hybrid DFT (HSE06) gives Ne63Li (Fm-3m, cubic) a calculated bandgap energy of 1.1 eV.
hybrid DFT (HSE06) gives the bismuth indium sulfide Bi3In5S12 (P-1, triclinic) a calculated bandgap energy of 2.1 eV.
hybrid DFT (HSE06) predicts that Al3BC (P63/mmc, hexagonal) has a calculated bandgap energy of 1.0 eV.
r2SCANh gives Ag8Cd15Ga8GeS32 (P1) a calculated bandgap energy of 1.7 eV.
DFT (r2SCAN) predicts that BaGd2Te4 (Pnma) has a calculated bandgap energy of 1.2 eV.
G0W0 with spin-orbit coupling predicts that the bismuth aluminum sulfide Bi3AlS6 (P21/m, monoclinic) has a calculated bandgap energy of 1.5 eV.
hybrid DFT (HSE06) gives MgZnSe2 (Pmn21) a calculated bandgap energy of 3.0 eV.
hybrid DFT (HSE06) gives the strontium gallium tantalum oxide Sr2GaTaO6 (I4/m, tetragonal) a calculated bandgap energy of 5.7 eV.
DFT (r2SCAN) predicts that the Gd-Pd-Bi compound GdPdBi (F-43m, cubic) has a calculated bandgap energy of 0.2 eV. As measured, it has a band gap of 0.07 eV (polycrystal, thermal activation of resistivity above room temperature).
evGW0 gives Sr3Ga3Ge2TaO14 (P321, trigonal) a calculated bandgap energy of 6.5 eV.
HSEsol predicts that Hg16Be16Te31Se (C2, monoclinic) has a calculated bandgap energy of 1.8 eV.
hybrid DFT (HSE06) predicts that Ba16Hf15SiO48 (Fm-3m, cubic) (non-spin-polarized) has a calculated bandgap energy of 5.1 eV.
r2SCAN+U predicts that the calcium beryllium cobalt oxide Ca3BeCo16O32 (P1, triclinic) has a calculated bandgap energy of 1.3 eV.
r2SCAN+rVV10 predicts that the Ba-Pb-Bi compound Ba2PbBi2 (Immm, orthorhombic) has a calculated bandgap energy of 0.0 eV.
hybrid DFT (HSE06) predicts that the copper magnesium indium sulfide CuMg2InS4 (I-42m, tetragonal) has a calculated bandgap energy of 2.4 eV.
hybrid DFT (HSE06) predicts that CsZnScS3 (Cmcm) has a calculated bandgap energy of 3.2 eV.
r2SCANh gives Cd7Ga8SnP8S8 (P1) a calculated bandgap energy of 1.5 eV.
hybrid DFT (HSE06) predicts that antifluorite Mg2Si has a calculated bandgap energy of 0.6 eV. Experiment gives it a band gap of 0.77 eV (antifluorite, 0 K).
DFT (r2SCAN) predicts that the strontium copper phosphide Sr2Cu6P5 (I4/mmm, tetragonal) has a calculated bandgap energy of 0.0 eV.
hybrid DFT (HSE06) gives double perovskite Ba2ScNbO6 (Fm-3m, cubic) a calculated bandgap energy of 4.2 eV.
DFT (r2SCAN) gives CaSc2Rh3 (P4/mmm) a calculated bandgap energy of 0.0 eV.
hybrid DFT (HSE06) predicts that the ruthenium molybdenum nitride RuMo17N36 (Cm, monoclinic) has a calculated bandgap energy of 0.7 eV.
hybrid DFT (HSE06) predicts that NiAl8Si7O28 (P1, triclinic) has a calculated bandgap energy of 1.7 eV.
HSEsol predicts that Ag15CdIn15SnSe16S16 (C2, monoclinic) (non-spin-polarized) has a calculated bandgap energy of 0.7 eV.
hybrid DFT (HSE06) predicts that Nb2Sb4O11 (P-1) has a calculated bandgap energy of 3.5 eV.
r2SCANh gives Cu12(NO4)(PO4)3 (P3m1, trigonal) a calculated bandgap energy of 0.9 eV.
r2SCANh gives BiSb3Se6 (P21/m) a calculated bandgap energy of 1.0 eV.
DD-r2SCANH with spin-orbit coupling gives Cu2InBSe4 (I-4) a calculated bandgap energy of 1.6 eV.
r2SCANh gives In31SnN32 (Pm-3m) a calculated bandgap energy of 0.0 eV.
DD-r2SCANH with spin-orbit coupling predicts that the potassium uranium oxide K4UO5 (P-1, triclinic) has a calculated bandgap energy of 5.6 eV.
hybrid DFT (HSE06) predicts that the potassium lead telluride K2Pb2Te3 (C2/c, monoclinic) has a calculated bandgap energy of 1.2 eV.
evGW0 predicts that the silver phosphide AgP2 (P21/c, monoclinic) has a calculated bandgap energy of 1.2 eV.